First-principles data

Q: What does HSE06 hybrid DFT give for KZnP [P63/mmc]?
A: The computed smallest direct gap is 1.77 eV.

Q: What does DFT (PBEsol) give for half-Heusler VFeSb?
A: The computed smallest direct gap is 0.97 eV.

Q: What does HSE06 hybrid DFT give for Ba2LuPaO6 [Fm-3m]?
A: The computed smallest direct gap is 5.40 eV.

Task: estimate the HSE06 hybrid DFT result for rhombohedral barium metatitanate.
Answer: computed smallest direct gap 4.15 eV
Measurements on BaTiO3 (tetragonal, P4mm) find a smallest direct gap of 3.05 eV (single crystal, 298 K, from k^2 extrapolation, optical absorption edge).

Task: estimate the HSE06 hybrid DFT result for NaTlPtSe2 [Cmc21].
Answer: computed smallest direct gap 1.43 eV, ρ 7.63 g cm⁻³ and energy above the lowest-energy combination of other phases 20 meV atom⁻¹

Q: What does r2SCAN meta-GGA give for Hg3SnF6 [C2/m]?
A: The computed smallest direct gap is 2.66 eV.

Q: What does HSE06 hybrid DFT give for cubic K2Sn2O3?
A: The computed smallest direct gap is 1.79 eV.

Task: estimate the r2SCAN+rVV10 result for Rb2TlSbI6 [P-1].
Answer: computed smallest direct gap 1.37 eV

Task: estimate the HSE06 hybrid DFT result for Cs2PdCl6 [P-3m1].
Answer: computed smallest direct gap 2.59 eV

Q: What does HSE06 hybrid DFT give for BaF2 [P-62m]?
A: The computed smallest direct gap is 8.42 eV.
When BaF2 (fluorite, Fm-3m) is measured, the smallest direct gap is 11.0 eV (single crystal, Γ15-Γ1 interband transition, above exciton peak, reflection spectra).

Task: estimate the HSE06 hybrid DFT result for Re3BeAlSi4 [Cm].
Answer: computed smallest direct gap 0.83 eV and ρ 10.35 g cm⁻³

Q: What does r2SCAN+U give for CsNi2CoO6 [P-31m]?
A: The computed smallest direct gap is 1.98 eV.

Task: estimate the HSE06 hybrid DFT result for NaSrCoH4 [I-4m2].
Answer: computed smallest direct gap 0.77 eV

Task: estimate the r2SCAN+rVV10 result for K3AuS2 [R-3c].
Answer: computed smallest direct gap 2.94 eV

Q: What does HSE06 hybrid DFT give for ZnNi(CN)4 [I-4m2]?
A: The computed smallest direct gap is 4.31 eV.

Q: What does r2SCAN+rVV10 give for LuYC2OBr2 [Cm] (no spin)?
A: The computed smallest direct gap is 1.17 eV.

Q: What does r2SCAN meta-GGA give for Ho3BiO3 [C2/m] (remark: 4f levels left out)?
A: The computed smallest direct gap is 0.86 eV.

Task: estimate the HSE06 hybrid DFT result for LuZnPO [P4/nmm].
Answer: computed smallest direct gap 1.97 eV

Task: estimate the HSE06 hybrid DFT result for Zr3N2Te2I2 [C2/m].
Answer: computed smallest direct gap 0.24 eV

Q: What does HSE06 hybrid DFT give for KCuS [P63/mmc]?
A: The computed smallest direct gap is 1.73 eV.

Q: What does HSE06 hybrid DFT give for geikielite (magnesium titanium trioxide) [R-3]?
A: The computed smallest direct gap is 5.40 eV, the ρ is 3.92 g cm⁻³ and the energy above the lowest-energy combination of other phases is -9 meV atom⁻¹.
Experiment gives it a band gap of 3.7 eV (298 K) and a density of 4.05 g/cm³ (geikielite, natural mineral, specific gravity).

Task: estimate the HSE06 hybrid DFT result for LiBaP [P4/nmm].
Answer: computed smallest direct gap 0.80 eV

Task: estimate the r2SCAN meta-GGA result for rock-salt calcium monosulfide.
Answer: computed smallest direct gap 3.64 eV
In experiments on it, the smallest direct gap is 5.34 eV.

Q: What does HSE06 hybrid DFT give for RbKTeSe2 [Cm]?
A: The computed smallest direct gap is 1.70 eV and the ρ is 3.84 g cm⁻³.

Task: estimate the HSE06 hybrid DFT result for Rb2HgZnP2 [P-6m2].
Answer: computed smallest direct gap 0.31 eV

Q: What does HSE06 hybrid DFT give for Li2PbGeS4 [I-42m]?
A: The computed smallest direct gap is 3.10 eV.

Q: What does HSE06 hybrid DFT give for Al5Sb2As3 [I-4m2]?
A: The computed smallest direct gap is 1.59 eV.

Task: estimate the HSE06 hybrid DFT result for tetragonal zircon bismuth vanadium tetraoxide.
Answer: computed smallest direct gap 3.70 eV

Task: estimate the HSE06 hybrid DFT result for RbGeBrF3 [Cm].
Answer: computed smallest direct gap 4.18 eV

Q: What does HSE06 hybrid DFT give for Hf2NbHS6 [P63/mmc]?
A: The computed smallest direct gap is 2.13 eV.

Task: estimate the HSE06 hybrid DFT result for TlReO4 [Cmc21].
Answer: computed smallest direct gap 4.48 eV

Q: What does HSE06 hybrid DFT give for PbBi2CdO6 [R3]?
A: The computed smallest direct gap is 2.78 eV.